Computed values

DFT (r2SCAN) run on double perovskite CoFeLa2O6 in R-3, -2.25% uniaxial strain along [0001] finished: average Poisson strain = 0.633 %
PET-OMat-S (machine-learned potential) run on Hf2N4Ta3 in P-3m1 finished: Hill shear modulus = 86.24 GPa, Hill-averaged Young's modulus = 233.8 GPa, C11 = 418.8 GPa, C12 = 165.5 GPa, C13 = 215.0 GPa, C33 = 394.2 GPa
hybrid DFT (HSE06) run on MgTe (magnesium telluride) in P4_2/mnm, +1% uniaxial strain along [100] finished: calculated min. direct gap = 3.291 eV, median optical excitation energy = 6.043 eV, total energy per atom referenced to zero strain = 0.088 meV atom⁻¹, uniaxial stress (tension positive) = 0.102 GPa; vs observed: unstrained MgTe (F-43m): band gap 3.5 eV (quoted in the Experimental column of Table 1)
AM05 run on O6SY2 in I-42m finished: E_f = -2.69 eV per atom